First-principles data

| crystal | space group | system | method | remark | result | measured |
|---|---|---|---|---|---|---|
| Ru₂InBa₃O₉ | P6₃/mmc | (101̄1) surface | r2SCAN meta-GGA | may be polar | surface energy γ 0.98 J/m² | - |
| CdSr₂O₃ | C2/c | - | r2SCAN meta-GGA | - | G 30 GPa; Young's modulus E 78 GPa | - |
| Hf2AlB | P63/mmc | - | HSE06 hybrid DFT | - | calculated E_gap 0.00 eV | - |
| GaCuPd₄ | Cmmm | - | r2SCAN meta-GGA | - | G 57 GPa; Young's modulus E 154 GPa | - |
| Sc4NiRh3 | P4/mmm | - | r2SCAN meta-GGA | - | calculated E_gap 0.00 eV | - |
| Ti₆C₅ | C2/m | - | DFT-LDA | - | bulk modulus 231 GPa | - |
| Mg₂BaCl₆ | P3̄1m | (101̄1) surface | r2SCAN+rVV10 | about 0.4 eV less on a face of like energy | electron affinity χ from a semilocal functional 1.78 eV; IE (semilocal DFT) 8.02 eV | - |
| Hf₅CN₄ | R3̄m | Ag in dilute solid solution | r2SCAN meta-GGA | - | enthalpy of solution of Ag substituting for Hf 2.12 eV; solution energy of Ag on the Hf site at saturation 2.12 eV; misfit volume of substitutional silver on the hafnium sublattice 3.4 Å³ | - |
| WMo3 | Fm-3m | - | r2SCAN meta-GGA | - | cell volume per atom 15.7 Å³/atom | - |
| Ag₃Pd₆Te | P2₁/m | interstitial He atom (Heᵢ) | r2SCAN meta-GGA | - | binding energy for single-He insertion -2.56 eV; effective volume of one added helium atom 14.9 Å³; change in the cell's net magnetic moment due to a single helium interstitial 0.00 μ_B | - |
| NbSc₁₆Bi₁₅O₄₈ | P1 | - | r2SCAN meta-GGA | - | cell volume per atom 13.6 Å³/atom | - |
| Ag2Al2Te3Se | C2 | - | r2SCAN+rVV10 | - | calculated E_gap 1.62 eV | - |
| FeYSi₂ | P2₁/m | (111) surface, slab: large | r2SCAN meta-GGA | - | E_ads(H) from r2SCAN -0.33 eV; E_ads(N) from r2SCAN -1.39 eV; E_ads(H) − E_ads(N) (r2SCAN) 1.06 eV | - |
| Zn₁₆Si₁₆Sb₃₁N | C2 | (210) surface | r2SCAN meta-GGA | - | surface energy γ 0.61 J/m² | - |
| Ti2Ta3B6 | Amm2 | (111) surface | r2SCAN meta-GGA | - | surface energy γ 3.38 J/m² | - |
| LaSbOSe₂ | P4/nmm | - | rev-vdW-DF2 | - | calculated E_gap 0.00 eV | band gap 1.0 eV (powder, diffuse reflectance) |
| AgIn2AsS2 | Cc | - | r2SCAN+rVV10 | - | bulk modulus 59 GPa | - |
| SnPdTb | P6̄2m | (112̄1) surface | RPBE | - | H adsorption energy (RPBE) -0.50 eV | - |
| ZnBaAsF | P4/nmm | - | r2SCAN meta-GGA | - | magnetic moment 0.00 μB/atom | - |
| Ga₃IrTb | Pnma | (102) surface | r2SCAN meta-GGA | - | surface energy γ 1.35 J/m² | - |
| In₅Pt₃Y₂ | Cmc2₁ | - | r2SCAN meta-GGA | - | crystallographic density Dx 10.32 g/cc; decomposition energy (negative if stable) 17 meV per atom; atomization energy per atom 4.59 eV atom⁻¹; D(EF) 0.49 per eV per atom | - |
| Au₂Pt | P3̄m1 | - | r2SCAN+rVV10 | - | crystallographic density Dx 19.87 g/cc; decomposition energy (negative if stable) 11 meV per atom; atomization energy per atom 4.57 eV atom⁻¹; D(EF) 0.40 per eV per atom | - |
| cementite-type Co₃C | - | - | r2SCAN meta-GGA | - | G 72 GPa; Young's modulus E 198 GPa | - |
| Ga₂Rh₅Y₃ | R3̄m | - | r2SCAN meta-GGA | - | G 55 GPa; Young's modulus E 146 GPa | - |
| Ga₆Mn₅ | C2/m | (201̄) surface | r2SCAN meta-GGA | - | vacuum work function 4.25 eV | - |
| chalcopyrite BeSiAs2 | I-42d | - | HSE06 hybrid DFT | - | calculated Eg (direct) 1.64 eV | - |
| AlPtZr | P6̄2m | - | r2SCAN meta-GGA | - | particle elongation (Gibbs–Wulff construction) 1; flatness of the equilibrium crystal shape 1.02; Wulff area fraction of the main facet family 46 %; mean surface energy of the equilibrium morphology 1.862 J/m²; formation energy of a 5 nm nanoparticle -0.884 eV atom⁻¹; sphericity of the Wulff shape 0.96 | - |
| Ir₂Ta₂La | I4/mmm | - | r2SCAN meta-GGA | - | magnetic moment 0.00 μB/atom | - |
| geikielite (TiMgO₃) | R3̄ | - | DD-RSH-CAM | - | calculated E_gap 6.73 eV | band gap 3.7 eV (geikielite) |
| LiBC | P6₃/mmc | - | QSGW with the vertex | - | vertex-corrected QSGW band gap 1.85 eV; minimum direct band gap from QSGW with vertex corrections 2.18 eV | - |
| ordered Bi₂Se₀.₅S₂.₅ | P2₁/m | - | r2SCAN+rVV10 | - | crystallographic density Dx 6.98 g/cc; decomposition energy (negative if stable) 6 meV per atom; atomization energy per atom 3.27 eV atom⁻¹ | - |
| Sc₅YN₆ | C2/m | Hf on the Sc site (Hf_{Sc}) | the study of a defect (r2SCAN, against HSE06's band edges) | - | defect formation energy (DFE) with EF at the center of the band gap, under defect-favoring growth conditions -1.06 eV | - |